First-principles data

We ran WC on RuTiAs in No. 189 (remark: doubtful: it includes the strain energy of another functional's geometry) and found that its E_form is -0.7 eV per atom. We ran HSE12s on L10 FePt in P4/mmm and found that its theoretical Eg is 0.0 eV. We ran PET-OMAD-S (machine-learned potential) on B2 CoAl in Pm-3m and found that its Poisson's ratio from the Hill-averaged bulk and shear moduli is 0.238, its polycrystalline P-wave velocity is 7.237 km s⁻¹, its S-wave velocity of the polycrystalline material is 4.244 km s⁻¹ and its θD from the mean sound velocity is 625.3 K. Experimentally, it has a Debye temperature of 630 K (calorimetric, adiabatic low-temperature calorimetry). We ran BLYP on VCuGa2 in P4/mmm and found that its N(E) within ~0.2 eV of EF is 0.403 states/eV per atom and its mean magnitude of the group velocity on the Fermi surface is 3.857 10⁵ m/s. We ran GW (G0W0@r²SCAN) on Si2CN4 in No. 41 (+1.5% shear strain between [001] and [100]) and found that its theoretical Eg is 6.9 eV. When Al2Te2BrI in P1 is calculated with r²SCAN+D3(BJ), the volume is 36 A^3/atom. When CuRuMoW in No. 25 is calculated with DFT (PBEsol) (remark: without LO-TO splitting), the top zone-centre optical mode is 250 1/cm. We ran DFT (r2SCAN) on AlRhPt2 in No. 123 and found that its lowest zone-center optical phonon frequency (negative if imaginary) is 94.31 1/cm. We ran DFT (PBEsol) on Rb2SCl6 in Fm-3m (+1% uniaxial strain along [111], other dimensions held) and found that its low-frequency dielectric constant is 8. When AlGa2InO6 in No. 148 (at 2.5 GPa) is calculated with DFT (PBEsol) (remark: doubtful), the κph ∥ c at 300 K is 7.030 W/m-K. We ran DFT (PBEsol) on Sn3CuSr2 in No. 8 and found that its ρ is 6.170 g/cm³, its average nearest-neighbour interatomic distance is 2.876 angstrom, its a-axis length is 11.67 angstrom, its cell parameter along the b axis is 4.692 angstrom, its c is 7.728 angstrom and its angle β between the conventional lattice vectors a and c is 130.8 degrees. When Sn2SrBaN4 in No. 82 (-1% uniaxial strain along [110]) is calculated with hybrid DFT (HSE06), the theoretical smallest direct gap is 2.291 eV. When PtRu in No. 51 is calculated with DFT (LDA), the N(E) within ~0.4 eV of EF is 1.489 states/eV per atom. We ran PET-OMat-S (machine-learned potential) on Pt4HfYGe2 in No. 187 and found that its polycrystalline shear modulus in the Voigt-Reuss-Hill approximation is 51.96 GPa, its isotropic Young's modulus in the Voigt–Reuss–Hill (VRH) scheme is 140.3 GPa, its c11 is 239.0 GPa, its c12 is 164.8 GPa, its c13 is 95.18 GPa and its c33 is 224.9 GPa. When PtSbSe in Pmn21 is calculated with DFT (r2SCAN), the E_form is -0.5 eV per atom. We ran DFT (LDA) on ordered Cs0.25K0.75H in No. 139 and found that its hole effective mass (harmonic mean over directions) is 0.846 m_0, its polycrystalline shear modulus in the Voigt-Reuss-Hill approximation is 9.38 GPa, its isotropic Young's modulus in the Voigt–Reuss–Hill (VRH) scheme is 23.99 GPa, its c11 is 36.77 GPa and its c12 is 6.32 GPa. When Cd3N2 in C2/m is calculated with PET-MAD-S 1.6 (machine-learned potential), the volume is 15 A^3/atom. We ran PET-MAD-S 1.6 (machine-learned potential) on GaY2Te in No. 166 and found that its volume is 28 A^3/atom. When WGeSi in I4mm is calculated with hybrid DFT (HSE06), the θD from the mean sound velocity is 562.3 K. When CuTaSi2 in No. 129 (on the lattice of HfCuSi2) is calculated with BLYP, the theoretical Eg is 0.0 eV. When HfCs2Cl4Br2 in No. 12 (+3% biaxial strain in the (100) plane, other dimensions held) is calculated with DFT (r2SCAN), the lowest zone-center optical phonon frequency (negative if imaginary) is 28.47 1/cm, the average electronic part of the relative permittivity is 2.816 and the long-wavelength refractive index n∞ averaged over polarisation directions is 1.678. We ran DFT (r2SCAN) on Gd2Cu2GeSn in No. 187 (remark: without LO-TO splitting) and found that its top zone-centre optical mode is 235 1/cm. We ran WC on AlCdSiN3 in No. 4 (remark: doubtful: it includes the strain energy of another functional's geometry) and found that its E_form is -0.9 eV per atom. We ran DFT (PBEsol) on YMg2Si2 in No. 123 and found that its volume is 20 A^3/atom.